Simulation summary

According to DFT-PBE, PbHg2SSe2 [P-3m1, #164] has a DOS near EF (about ±0.2 eV) of 0.165 states/eV per atom, a shear modulus (VRH average) of 16.12 GPa, a Young's modulus (Voigt–Reuss–Hill average) of 44.09 GPa, a second-order elastic constant C11 of 78.38 GPa, a second-order elastic constant C12 of 45.51 GPa and a second-order elastic constant C13 of 42.58 GPa.
At the DFT-PBEsol level, PdPtS2 [P-3m1] shows a DOS near EF (about ±0.2 eV) of 0.418 states/eV per atom and a ⟨vF⟩ of 3.724 10⁵ m/s.
As measured, unstrained Au (Fm-3m) has a density of 19.3 g/cm³ (pure). As measured, unstrained Au (P63/mmc) has a = 2.9, c = 4.88 Å (diffraction). At the DFT-PBE level, 2H-Au (-0.5% biaxial strain in the (11-20) plane) shows a cell length a of 2.918 angstrom, a lattice parameter c of 4.849 angstrom, a mass per unit volume of 18.15 g/cc, a mean nearest-neighbour distance of 2.918 angstrom, a shortest Au–neighbor distance in the first coordination shell of 2.918 angstrom and a longest Au–neighbour distance in the first coordination sphere of 2.957 angstrom.
At the DFT-r2SCAN level, Li5HfNAs2 [P4/mmm] shows a DOS near EF (about ±0.2 eV) of 0.074 states/eV per atom, a shear modulus (VRH average) of 50.90 GPa, a Young's modulus (Voigt–Reuss–Hill average) of 122.3 GPa, a second-order elastic constant C11 of 131.7 GPa, a second-order elastic constant C12 of 32.61 GPa and a second-order elastic constant C13 of 17.66 GPa.
When Nb2O5 (α) is measured, the electron mass is 4 m_e (oxygen-deficient, n-type, Seebeck effect). According to DFT-PBEsol, Nb2O5 [I4/mmm] has an electron effective mass of 0.37 m_0.
According to GLLB-SC, hexagonal MoTe2 (-0.75% biaxial strain in the (0001) plane) has an electron effective mass of 0.46 m_0.
At the rev-vdW-DF2 level, BiMnS3 [C2/m] (+2.25% biaxial strain in the (010) plane) (remark: doubtful) shows a directionally averaged hole effective mass (harmonic mean) of 0.972 m_0.
According to PET-OMat-S (machine-learned potential), CdSn2Se2Te [C2/c, #15] (C2 order with 56% unlike pairs) has a shear modulus (VRH average) of 18.81 GPa, a Young's modulus (Voigt–Reuss–Hill average) of 47.49 GPa, a highest Gamma-point phonon wavenumber of the calculated cell of 149.5 cm⁻¹, a relative energy E_rel (reference: Imm2 ordering) of -7.132 meV atom⁻¹, a ν_VRH of 0.263 and a polycrystalline longitudinal sound velocity of 3.081 km/s.
At the DFT-r2SCAN level, ordered PbHf0.5Ti0.5O3 [I4mm, #107] (at 5 GPa) shows a cell length a of 5.634 angstrom, a lattice parameter c of 8.134 angstrom, a mass per unit volume of 9.477 g/cc, a mean nearest-neighbour distance of 2.051 angstrom, a shortest O–neighbor distance in the first coordination shell of 1.838 angstrom and a longest O–neighbour distance in the first coordination sphere of 2.108 angstrom.
According to DFT-PBE, Na2InSn [P6_3/mmc, #194] has a mass per unit volume of 3.894 g/cc, a mean nearest-neighbour distance of 3.155 angstrom, a cell length a of 5.246 angstrom, a lattice parameter c of 10.00 angstrom and an avg. NN distance at the In site (3 neighbors) of 3.029 angstrom.
At the DFT-PBE level, ScIn2GaO6 [R3, #146] (+1.5% biaxial strain in the (0001) plane, other dimensions held) shows a directionally averaged hole effective mass (harmonic mean) of 1.753 m_0.
At the DFT-r2SCAN level, PdNi5 [P-6m2, #187] (remark: doubtful: it includes the strain energy of another functional's geometry) shows an E_f of 0.1 eV atom⁻¹.
At the DFT (LDA) level, a sheet of Ni2AsI (remark: doubtful) shows a WF of 5.4 eV.
At the rev-vdW-DF2 level, a two-dimensional structure of PbO (+0.5% uniaxial strain along a shortest lattice vector) shows a valence band maximum below the vacuum level of 4.7 eV.
When MgSb2O6 (P42/mnm) is measured, the formation enthalpy is -1733 kJ/mol (at 298 K, from the Gibbs energy and entropy). At the MACE-MPA-0 (machine-learned potential) level, MgSb2O6 [P-42_1m, #113] shows an E_f of -1.8 eV atom⁻¹.
According to DFT-PBEsol, Ni2NBr [P3m1, #156] (at 20 GPa) has a cell length a of 3.116 angstrom, a lattice parameter c of 5.762 angstrom, a mass per unit volume of 7.240 g/cc, a mean nearest-neighbour distance of 1.906 angstrom, a shortest N–neighbor distance in the first coordination shell of 1.730 angstrom and a longest N–neighbour distance in the first coordination sphere of 1.801 angstrom.
At the MACE-MPA-0 (machine-learned potential) level, ordered AgTa0.5Nb0.5O3 [R3, #146] (+1.5% biaxial strain in the (0001) plane) shows a mean atomic volume of 13 A^3/atom.
In experiments on unstrained Ca2Ge (P63mc), the volume is 31.39 Å³/atom (diffraction). At the DFT-PBEsol level, orthorhombic Ca2Ge (-0.5% biaxial strain in the (001) plane) shows a mean atomic volume of 27 A^3/atom.
According to DFT-PBE, Mg5S2Se2Te [I-4m2] has a theoretical direct band gap of 2.038 eV.
According to PBE+D3(BJ), ordered W0.5Mo0.5S0.5Se1.5 [P3m1, #156] has an E_f of -0.7 eV atom⁻¹.
According to r2SCAN+rVV10, HfZr2NbO8 [R-3m, #166] (at 2.5 GPa) has a mean atomic volume of 11 A^3/atom.
According to BLYP, RbScTiO4 [I4mm, #107] (remark: doubtful) has an electron effective mass of 1.36 m_0.
According to AM05, CrNbO4 [Pmn2_1, #31] (remark: doubtful: it includes the strain energy of another functional's geometry) has an E_f of -2.2 eV atom⁻¹.
According to DFT-PBEsol, WSe3 [Pm-3m, #221] has a second-order elastic constant C44 of 15.27 GPa, a ν_VRH of 0.333, a polycrystalline longitudinal sound velocity of 4.600 km/s, a polycrystalline transverse sound velocity of 2.301 km/s and an elastic-constant Debye temperature TD of 249.7 K.